- silica [Ima2], +0.75% uniaxial strain along [100]: Tersoff (force field) energy relative to the unstrained cell 0.131 meV/atom, uniaxial stress, positive in tension 0.317 GPa
- Pb4SSe3 [Pmm2]: rev-vdW-DF2 (remark: doubtful) mean electron effective mass 0.14 m_e
- ordered Hf<sub>0.25</sub>Zr<sub>0.75</sub>O<sub>2</sub> [Pmm2]: DFT-r2SCAN formation energy -3.54 eV/atom
- L12 In<sub>3</sub>Sc: DFT-PBE Poisson's ratio (Hill average) 0.328, longitudinal speed of sound in a polycrystal 3.541 km/s, transverse speed of sound in a polycrystal 1.793 km/s, elastic Debye temperature 210.0 K
- AgHf<sub>2</sub> [I4/mmm]: SevenNet-l3i5 (machine-learned potential) volume 20.8 Å³/atom
- Ga<sub>6</sub>SbBi<sub>5</sub> [Cm], -4.5% uniaxial strain along [010]: BLYP (remark: doubtful) energy relative to the unstrained cell 10.83 meV/atom
- WSeTe, sheet, +4.5% biaxial strain in its plane: Stillinger-Weber (force field) (remark: without LO-TO splitting) highest zone-center phonon frequency 344 cm-1
- carbon [Fd-3m], at 9 GPa: WC volume 5.6 Å³/atom; vs experiment: C (Fd-3m) at ambient pressure: volume 5.67 Å³/atom (323 K, diffraction)
- Ca2YCr3O8 [P4/mmm]: PBE+U volume 12.4 Å³/atom
- Ga3Al2Sb5 [I-4m2]: LAK hole mass (harmonic mean over directions) 0.129 m_e
- NbRuN<sub>2</sub> [R-3m], on the lattice of CrNbN2: DFT-r2SCAN density of states within about 0.2 eV of the Fermi level 0.349 states/eV per atom, mean Fermi velocity 5.977 10⁵ m/s
- sodium ferrate [Cmcm], no spin: DFT-PBE lattice constant a 5.862 Å, lattice constant b 9.319 Å, lattice constant c 7.213 Å, density 2.795 g/cm³, mean distance to the nearest neighbour 1.862 Å; vs experiment: Na2FeO4 (Cmcm): a = 5.675, b = 9.349, c = 7.16 Å (powder, diffraction cell quoted from ICSD 50478, on the paper's own axes)
- LiSbZr<sub>2</sub>O<sub>6</sub> [P4/mmm]: DFT-PBE calculated band gap 1.47 eV
- Cd<sub>13</sub>Fe [C2/m], +3% uniaxial strain along [010]: DFT-PBEsol calculated band gap 0.00 eV
- BaPbSn2O6 [P4/mmm], -0.8% biaxial strain in the (001) plane: SevenNet-0 (machine-learned potential) energy relative to the unstrained cell 1.689 meV/atom, mean in-plane stress, positive in tension -2.397 GPa
- VNbTa<sub>2</sub>C<sub>3</sub> [R3m], at 15 GPa: DFT-PBEsol volume 11.0 Å³/atom
- Na2ScBiSb [P4/nmm], on the lattice of Na2NdBiSb: DFT-PBEsol mean distance to the nearest neighbour 2.967 Å, mean distance from the Sc site to its 12 nearest neighbours 3.531 Å
- delafossite TaAgN<sub>2</sub> [R-3m], +2% biaxial strain in the (0001) plane: MACE-MPA-0 (machine-learned potential) energy relative to the unstrained cell 11.66 meV/atom, mean in-plane stress, positive in tension 6.386 GPa
- PtNi2Cu4 [R3m]: DFT-PBEsol calculated band gap 0.00 eV
- Ni<sub>3</sub>PtSiGe<sub>3</sub> [Pm]: DFT-PBEsol volume 13.6 Å³/atom
- WReS4 [Cm], -1.5% biaxial strain in the (100) plane: r2SCAN+D3(BJ) longest distance from W to its first shell of neighbours 2.433 Å, strain normal to the (100) plane 1.130 %
- Bi3VNbO9 [P21]: PBE+U largest spin moment on one atom 1.020 μB
- GeSi<sub>11</sub> [P3m1]: DFT (LDA) mean electron effective mass 0.26 m_e
- AlNaTe<sub>2</sub> [Amm2]: DFT (LDA) calculated band gap 0.00 eV